Simulation summary

At the DFT-HSE06 level, the (010) surface of InGa4NAs4 (Cm) (3.9 Å film) shows an E_vac − E_CBM of 3.2 eV. According to DFT-PBEsol, CaMg2ZnN (P4/mmm, tetragonal) has a transverse sound velocity v_t of the polycrystalline aggregate of 3.691 km/s and an elastic Debye temperature θ_D of 467.0 K. According to DFT-r2SCAN, Pt2Pd2Ni5 (C2/m, monoclinic) has an average volume per atom of 13 Å³ per atom. According to DFT-r2SCAN, a (001)-oriented surface of TiNiSi-type MnCoGe (7.0 Å film) has a net spin moment of 1.6 μB/atom. According to DFT-r2SCAN, Cl incorporated on the O sublattice in CdO (I4/mcm, tetragonal) (1 in 16) has a computed gap between the highest occupied and lowest unoccupied levels of 0.000 eV. At the DFT-r2SCAN level, La2Ir4AsP3 (P-4m2, tetragonal) shows a cell length a of 4.221 Å and a c of 9.760 Å. At the HISS level, a (110)-oriented surface of V3Cr2Ru (P4/mmm, tetragonal) (8.2 Å film) (remark: doubtful: it includes the strain energy of another functional's geometry) shows a surface energy per unit area of 3.6 J m-2. According to optB86b-vdW, neutral antisite Cd on the Mg sublattice (site 2 of 2) in MgCdHgS3 (Cm, monoclinic) (24-atom cell) has a computed widest DOS gap near the Fermi level E_F of 0.870 eV and a computed gap between the highest occupied and lowest unoccupied levels of 0.870 eV. At the HSE03 level, a (110)-oriented surface of anticotunnite Cs2S (13.5 Å film) shows a computed E_g (direct) of 2.059 eV. At the DFT-r2SCAN level, PdNi2Ge4 (R-3m, rhombohedral) shows a density of states N(E) averaged over approximately E_F ± 0.4 eV of 0.331 states/eV per atom. At the DFT-PBEsol level, VO2 (Cmcm, orthorhombic) shows a computed energy gap of 0.0 eV. In the lab, VO2 (monoclinic M1, P21/c) shows a band gap of 0.6 eV. According to DFT-r2SCAN, Au12Ge (Im-3, cubic) has a formation enthalpy of 0.1 eV atom⁻¹. According to vdW-DF-C09, RuAl6 (Cmcm) has a density of states N(E) averaged over approximately E_F ± 0.4 eV of 0.277 states/eV per atom. At the DFT (LDA) level, ZrTi3Te12 (Cm, monoclinic) (remark: doubtful: it includes the strain energy of another functional's geometry) shows a formation enthalpy of -0.6 eV atom⁻¹. According to r²SCAN+SOC, W incorporated on the Nb sublattice (site 3 of 4) in Nb2CN (P3m1, trigonal) (25% W) has a density of states N(E) averaged over approximately E_F ± 0.4 eV of 0.379 states/eV per atom. According to DFT-PBEsol, a (110)-oriented surface of SnTe2 (Pa-3, cubic) (7.9 Å film) has a surface energy per unit area of 0.2 J m-2. According to DFT-r2SCAN, Se incorporated on the Te sublattice in CsTe (Pbam, orthorhombic) (1 in 16) has an energy of substitution of -0.1 eV. According to r²SCAN+SOC, a neutral Re vacancy in LiReO3 (R3c) (40-atom cell, from the pure elements) (remark: doubtful: it includes the strain energy of another functional's geometry) has a defect formation enthalpy ΔH_f of 0.9 eV. At the DFT-r2SCAN level, a (110)-oriented surface of Cs2NaTiCl6 (Fm-3m, cubic) (7.3 Å film) shows an IP of 4.6 eV. At the DFT-PBEsol level, a (11-20)-oriented surface of Ge9C (R3m, rhombohedral) (7.8 Å film) shows a density of states N(E) averaged over approximately E_F ± 0.2 eV of 0.257 states/eV per atom. At the DFT-PBEsol level, GdMnSb2O8 (P2, monoclinic) shows an average volume per atom of 12 Å³ per atom. According to DFT-r2SCAN, B incorporated on the Si sublattice in wurtzite-stannite Ag2ZnSiS4 (1 in 4) has a cell length a of 7.196 Å, a lattice parameter b of 7.023 Å, a c of 6.392 Å, an average nearest-neighbor distance at the 4-coordinate dopant site of 1.939 Å and a volumetric strain based on volume per atom of -2.811 %. At the DFT-r2SCAN level, a (111)-oriented surface of AuAg3In8 (Pm-3m, cubic) (11.4 Å film) shows an average nearest-neighbor distance ⟨d_NN⟩ of 2.835 Å, a film thickness (nucleus to nucleus) of 9.416 Å and a shortest interatomic contact of 2.812 Å. According to DFT-PBEsol, Ni2SnAs (Pmmn, orthorhombic) has an average volume per atom of 15 Å³ per atom.